DFT results

[PET-OMat-S+D3(BJ) (machine-learned potential)] octafluoronaphthalene (C10F8): mean atomic volume = 13 Å³/atom; vs observed: volume 11.76 Å³/atom (100 K, diffraction)
[r2SCAN+rVV10] monoclinic H4CuO2F2 (space group C2/m): onset energy of strong light absorption (abs. coeff. 10/μm) = 5.024 eV, reflectance (589 nm) = 5.017 %, refractive index n (λ = 589 nm) = 1.577, absorption index k at 589 nm = 0.026, refractive index n (λ = 193 nm) = 1.461, absorption index k at 193 nm = 0.134; vs observed: refractive index 1.54 (at 589 nm, greatest principal value)
[r2SCAN+D3(BJ)-ATM] triclinic C3H6Cl6Si3 (space group P-1), at p = 2 GPa (remark: doubtful): electron band mass = 1.99 mₑ
[r2SCAN+D3(BJ)] monoclinic Sn3TiTeSe7 (space group Cm): mean atomic volume = 26 Å³/atom
[MACE-MPA-0 (machine-learned potential)] orthorhombic Al8AsPS4 (space group Amm2) (remark: without LO-TO splitting): highest-frequency Γ mode without LO–TO splitting = 400 cm^-1
[GW (G0W0@PBE)] cubic Si3As4 (space group P-43m), -4.5% axial strain in the [111] direction: calculated band-gap energy = 0.5 eV
[mBEEF] PuOs2Ge2 (space group I4/mmm): magnetization M = 1.1 μB per atom
[r2SCAN] orthorhombic Sn2Ge3Se2Te3 (space group Imm2), +1.5% axial strain in the [001] direction: strain energy = 0.454 meV atom⁻¹, uniaxial stress σ (positive in tension) = 0.330 GPa
[LDA] orthorhombic ScNiAl2 (space group Cmcm), +3.6% axial strain in the [100] direction: mean atomic volume = 15 Å³/atom
[HSE06+D3(BJ)] orthorhombic C6H4BrN3 (space group Fdd2): calculated band-gap energy = 4.2 eV
[HSE06+D3] rhombohedral CdBi2S4 (space group R-3m), uniaxial [1-100] strain of +1.5%, laterally clamped: nearest-neighbor distance averaged over all atoms = 2.709 Å, smallest first-neighbour distance of sulfur = 2.696 Å, largest S–ligand distance in the first coordination shell = 2.982 Å
[MACE-MPA-0 (machine-learned potential)] tetragonal Ni7GeAs2 (space group I4/mmm): elastic tensor component C44 = 83.98 GPa, polycrystalline Poisson's ratio ν (Hill average) = 0.362, longitudinal sound velocity v_l (polycrystalline) = 5.362 km/s, transverse sound velocity v_t of the polycrystalline aggregate = 2.492 km/s, Debye characteristic temperature from elastic data = 357.4 K
[r2SCAN] rhombohedral Ru2RhNi2Ga5 (space group R-3m): calculated band-gap energy = 0.0 eV
[r2SCAN] hexagonal La2LuScO6 (space group P-6m2): electron band mass = 0.55 mₑ
[PBEsol] orthorhombic Cr2Ru3Rh3Hg4 (space group Pmmm): mean atomic volume = 15 Å³/atom
[LDA] Ag2MgZrSeS3 (space group Pm): electron band mass = 0.49 mₑ
[rev-vdW-DF2] rhombohedral SiP (silicon phosphide) (space group R-3m): mean atomic volume = 20 Å³/atom; vs observed: SiP (Cmc21): volume 20.64 Å³/atom (293 K, diffraction)
[r2SCAN] SrMg2InGe (space group I4mm): mean atomic volume = 25 Å³/atom
[r2SCAN+D3(BJ)-ATM+SOC] hexagonal Zr6GaP2 (space group P-62m), (0001) biaxial strain, ε = -1.5%: mean atomic volume = 19 Å³/atom
[PET-OMat-S (machine-learned potential)] Au5Al3 (space group Cmmm) (remark: doubtful: it relaxed to a cell whose proportions differ from the given one's by over 8%): ΔH_f = -0.3 eV per atom
[PBEsol+DMFT] trigonal MnAs2O6 (space group P-31m), at the lattice parameters of MnSb2O6: largest persistent d-electron local moment in the paramagnet = 4.903 μ_B, largest instantaneous d-electron local moment = 4.913 μ_B
[LDA] tetragonal BaLuTe2F (space group P4/mmm): ΔH_f = -2.3 eV per atom
[mBJ] Ba3GeS4 (space group P4/mmm): calculated minimum direct band gap = 1.785 eV
[r2SCAN] triclinic Hg4Zn4SeSTe6 (space group P1), (001) biaxial strain, ε = +2.4%: largest Se–ligand distance in the first coordination shell = 2.744 Å, strain along the (001) plane normal = -2.139 %